Calculated properties

Within PBEsol, hcp Mg (space group P6$_{3}$/mmc, No. 194) is found to have a basal-plane ρ$_{e}$-ph at 300 K of 3.951 uOhm cm, a phonon-limited resistivity along the c axis at 300 K of 3.383 uOhm cm, an electron-phonon coupling constant λ of 0.238 and an electronic mean free path at T = 300 K of 26.33 nm. Experimentally, Mg (P63/mmc) has a resistivity of 4.48 μΩ cm (hcp, in the basal plane, 298 K), a resistivity of 3.94 μΩ cm (single crystal, along c, 300 K) and an electron–phonon coupling constant of 0.28 (point-contact (transport-like) lambda, free-electron model, point-contact spectroscopy).
IrRu$_{2}$ (space group P$\bar{3}$m1, No. 164) was studied in r2SCAN, where its basal-plane ρ$_{e}$-ph at 300 K equals 7.848 uOhm cm, its phonon-limited resistivity along the c axis at 300 K equals 12.01 uOhm cm, its electron-phonon coupling constant λ equals 0.644 and its electronic mean free path at T = 300 K equals 5.619 nm.
AuGeLu (space group P6$_{3}$mc, No. 186) was studied in PBEsol (remark: doubtful), where its basal-plane ρ$_{e}$-ph at 300 K equals 56.40 uOhm cm, its phonon-limited resistivity along the c axis at 300 K equals 127.3 uOhm cm, its electron-phonon coupling constant λ equals 0.155 and its electronic mean free path at T = 300 K equals 18.34 nm. Experiment gives AuGeLu (P63mc) a resistivity of 90 μΩ cm (polycrystal, 300 K).
Within PBEsol, ZrHfC2 (space group P4/mmm) (on the lattice of ZrTaC2) is found to have a basal-plane ρ$_{e}$-ph at 300 K of 12.05 uOhm cm, a phonon-limited resistivity along the c axis at 300 K of 11.79 uOhm cm, an electron-phonon coupling constant λ of 0.151 and an electronic mean free path at T = 300 K of 28.50 nm.
Within r2SCAN, WHfN2 (space group P-6m2) (on the lattice of WMoN2) (remark: doubtful) is found to have a basal-plane ρ$_{e}$-ph at 300 K of 17.86 uOhm cm, a phonon-limited resistivity along the c axis at 300 K of 163.1 uOhm cm, an electron-phonon coupling constant λ of 0.130 and an electronic mean free path at T = 300 K of 18.02 nm.
Within PBEsol, anti-NiAs-type NNb ((0001)-plane biaxial strain: -1.2%) is found to have a basal-plane ρ$_{e}$-ph at 300 K of 15.75 uOhm cm, a phonon-limited resistivity along the c axis at 300 K of 12.94 uOhm cm, an electron-phonon coupling constant λ of 0.175 and an electronic mean free path at T = 300 K of 16.46 nm. Experiment gives unstrained NNb (Fm-3m) an electron–phonon coupling constant of 0.906 (by McMillan's formula). Experiment gives unstrained NNb (fcc, Fm-3m) a resistivity of 78 μΩ cm. Experiment gives unstrained NNb (phase not stated) a resistivity of 60 μΩ cm (300 K, prepared by powder nitridation).
alpha-Sc was studied in PBEsol, where its basal-plane ρ$_{e}$-ph at 300 K equals 62.52 uOhm cm, its phonon-limited resistivity along the c axis at 300 K equals 24.61 uOhm cm, its electron-phonon coupling constant λ equals 0.502 and its electronic mean free path at T = 300 K equals 2.281 nm. Experiment gives Sc (P63/mmc) a resistivity of 64.2 μΩ cm (α, hcp (A3), in the basal plane, 298 K) and a resistivity of 26.88 μΩ cm (hcp, α, along c, 300 K).
Within r2SCAN, hcp Li (space group P63/mmc) (+1.5% uniaxial strain along [0001]) is found to have a basal-plane ρ$_{e}$-ph at 300 K of 8.688 uOhm cm, a phonon-limited resistivity along the c axis at 300 K of 9.268 uOhm cm, an electron-phonon coupling constant λ of 0.351 and an electronic mean free path at T = 300 K of 11.91 nm. In experiments on unstrained Li (Im-3m), the resistivity is 9.32 μΩ cm (298 K). In experiments on unstrained Li (bcc, Im-3m), the resistivity is 9.28 μΩ cm (293 K). In experiments on unstrained Li (phase not stated), the electron–phonon coupling constant is 0.45 (point-contact (transport-like) lambda, free-electron model, point-contact spectroscopy).
Within r2SCAN, RuRhAl2 (space group P4/mmm) (1 + 1 superlattice) is found to have a basal-plane ρ$_{e}$-ph at 300 K of 5.870 uOhm cm, a phonon-limited resistivity along the c axis at 300 K of 4.558 uOhm cm, an electron-phonon coupling constant λ of 0.198 and an electronic mean free path at T = 300 K of 23.29 nm.
Within PBEsol, shandite Ni$_{3}$S$_{2}$Sn$_{2}$ ((0001)-plane biaxial strain: +1.5%) is found to have a basal-plane ρ$_{e}$-ph at 300 K of 39.64 uOhm cm, a phonon-limited resistivity along the c axis at 300 K of 85.93 uOhm cm, an electron-phonon coupling constant λ of 0.411 and an electronic mean free path at T = 300 K of 5.861 nm. When unstrained Ni3S2Sn2 (R-3m) is measured, the resistivity is 40 μΩ cm (polycrystal, 98% dense, 300 K, Linseis LSR3-800).
BCHf$_{2}$ (space group R$\bar{3}$m, No. 166) (with the lattice vectors of Hf$_{2}$CN) was studied in PBEsol, where its basal-plane ρ$_{e}$-ph at 300 K equals 6.118 uOhm cm, its phonon-limited resistivity along the c axis at 300 K equals 8.564 uOhm cm, its electron-phonon coupling constant λ equals 0.312 and its electronic mean free path at T = 300 K equals 15.06 nm.
CY$_{2}$ (space group R$\bar{3}$m, No. 166) (1.5 GPa) was studied in PBEsol, where its basal-plane ρ$_{e}$-ph at 300 K equals 39.63 uOhm cm, its phonon-limited resistivity along the c axis at 300 K equals 95.32 uOhm cm, its electron-phonon coupling constant λ equals 0.290 and its electronic mean free path at T = 300 K equals 3.997 nm. Experimentally, CY2 (R-3m) at ambient pressure has a resistivity of 217 μΩ cm (polycrystal, 300 K).
NV (space group P$\bar{6}$2m, No. 189) was studied in PBEsol, where its basal-plane ρ$_{e}$-ph at 300 K equals 16.60 uOhm cm, its phonon-limited resistivity along the c axis at 300 K equals 25.30 uOhm cm, its electron-phonon coupling constant λ equals 0.201 and its electronic mean free path at T = 300 K equals 11.65 nm. When NV (Fm-3m) is measured, the electron–phonon coupling constant is 0.54 (by McMillan's formula, Coulomb parameter 0.11). When NV (NaCl type, Fm-3m) is measured, the resistivity is 85.9 μΩ cm (298 K). When NV (cubic (A1), Fm-3m) is measured, the resistivity is 86 μΩ cm.
Within PBEsol, CoGe$_{2}$Ni (space group P4/mmm, No. 123) (with the lattice vectors of CoNiSi$_{2}$) is found to have a basal-plane ρ$_{e}$-ph at 300 K of 21.07 uOhm cm, a phonon-limited resistivity along the c axis at 300 K of 23.05 uOhm cm, an electron-phonon coupling constant λ of 0.763 and an electronic mean free path at T = 300 K of 5.004 nm.
Within r2SCAN, Be (space group P6$_{3}$/mmc, No. 194) (remark: doubtful) is found to have a basal-plane ρ$_{e}$-ph at 300 K of 2.838 uOhm cm. In experiments on it, the resistivity is 3.12 μΩ cm (hexagonal, single crystal, in the basal plane, 273 K).
Within PBEsol, Cu$_{3}$Ni (space group P$\bar{6}$m2, No. 187) is found to have a basal-plane ρ$_{e}$-ph at 300 K of 2.927 uOhm cm, a phonon-limited resistivity along the c axis at 300 K of 3.986 uOhm cm, an electron-phonon coupling constant λ of 0.128 and an electronic mean free path at T = 300 K of 26.75 nm. In experiments on Cu0.75Ni0.25 (alloy, Fm-3m), the resistivity is 30.6 μΩ cm (polycrystal, 293 K, annealed, nominal composition).
Within r2SCAN, CoTe (space group P63/mmc) is found to have a basal-plane ρ$_{e}$-ph at 300 K of 20.84 uOhm cm, a phonon-limited resistivity along the c axis at 300 K of 20.11 uOhm cm, an electron-phonon coupling constant λ of 0.365 and an electronic mean free path at T = 300 K of 6.256 nm.
Within r2SCAN, Os (space group P6$_{3}$/mmc, No. 194) (4.5 GPa) is found to have a basal-plane ρ$_{e}$-ph at 300 K of 8.113 uOhm cm, a phonon-limited resistivity along the c axis at 300 K of 5.399 uOhm cm, an electron-phonon coupling constant λ of 0.425 and an electronic mean free path at T = 300 K of 8.669 nm. Experiment gives Os (P63/mmc) at ambient pressure a resistivity of 8.1 μΩ cm (polycrystal, 273 K, handbook value) and an electron–phonon coupling constant of 0.39 (by McMillan's formula).
Within r2SCAN, body-centered cubic V ((001)-plane biaxial strain: -1%) (remark: doubtful) is found to have a basal-plane ρ$_{e}$-ph at 300 K of 28.99 uOhm cm, a phonon-limited resistivity along the c axis at 300 K of 29.48 uOhm cm, an electron-phonon coupling constant λ of 1.868 and an electronic mean free path at T = 300 K of 1.387 nm. In experiments on unstrained V (Im-3m), the resistivity is 19.7 μΩ cm (polycrystal, 293 K, handbook value) and the electron–phonon coupling constant is 0.6 (empirical, from tunnelling, Tc and specific heat). In experiments on unstrained V (bcc, Im-3m), the resistivity is 19.5 μΩ cm (293 K).
NiZr$_{2}$ (space group I4/mcm, No. 140) was studied in PBEsol, where its basal-plane ρ$_{e}$-ph at 300 K equals 62.78 uOhm cm, its phonon-limited resistivity along the c axis at 300 K equals 72.34 uOhm cm, its electron-phonon coupling constant λ equals 0.725 and its electronic mean free path at T = 300 K equals 2.301 nm.
kotulskite (PdTe) ((0001)-plane biaxial strain: +1.5%) was studied in PBEsol, where its basal-plane ρ$_{e}$-ph at 300 K equals 24.66 uOhm cm, its phonon-limited resistivity along the c axis at 300 K equals 17.52 uOhm cm, its electron-phonon coupling constant λ equals 0.664 and its electronic mean free path at T = 300 K equals 5.332 nm. Experiment gives unstrained PdTe (NiAs-type hexagonal, P63/mmc) a resistivity of 61.7 μΩ cm (single crystal, 300 K, four-probe resistivity). Experiment gives unstrained PdTe (P63/mmc) an electron–phonon coupling constant of 0.7 (polycrystal, by McMillan's formula, McMillan formula from Tc and a Debye temperature of 200 K).
hexagonal CW (space group P$\bar{6}$m2, No. 187) (uniaxially strained by +2.4% along [0001], zero transverse strain) was studied in PBEsol, where its basal-plane ρ$_{e}$-ph at 300 K equals 14.07 uOhm cm, its phonon-limited resistivity along the c axis at 300 K equals 9.474 uOhm cm, its electron-phonon coupling constant λ equals 0.132 and its electronic mean free path at T = 300 K equals 26.05 nm. Measurements on unstrained CW (P-6m2) find a resistivity of 19.2 μΩ cm (printed as conductivity). Measurements on unstrained CW (δ-CW, hexagonal, P-6m2) find a resistivity of 20 μΩ cm.
CNNbV (space group R3m, No. 160) was studied in PBEsol, where its basal-plane ρ$_{e}$-ph at 300 K equals 44.62 uOhm cm, its phonon-limited resistivity along the c axis at 300 K equals 76.58 uOhm cm, its electron-phonon coupling constant λ equals 1.043 and its electronic mean free path at T = 300 K equals 1.886 nm.
AgTi (space group P$\bar{3}$m1, No. 164) was studied in r2SCAN, where its basal-plane ρ$_{e}$-ph at 300 K equals 116.3 uOhm cm, its phonon-limited resistivity along the c axis at 300 K equals 101.3 uOhm cm, its electron-phonon coupling constant λ equals 0.622 and its electronic mean free path at T = 300 K equals 1.991 nm.